Crystal & Space group & Case & Method & Volume per atom [Å³/atom] & lab value \\
\hline
LiNbRhTl & F-43m, cubic & - & DFT-r2SCAN & 16 & - \\
La3Ag3Sb4 & I-43d, cubic & - & DFT-r2SCAN & 27 & - \\
tritin octafluoride (Sn3F8) & C2/m, monoclinic & - & DFT-r2SCAN & 16 & - \\
calcium dichloride (CaCl2) & P4/nmm, tetragonal & spin-restricted & r²SCAN+rVV10 & 24 & CaCl2 (Pnnm): volume = 28.09 Å³/atom (diffraction) \\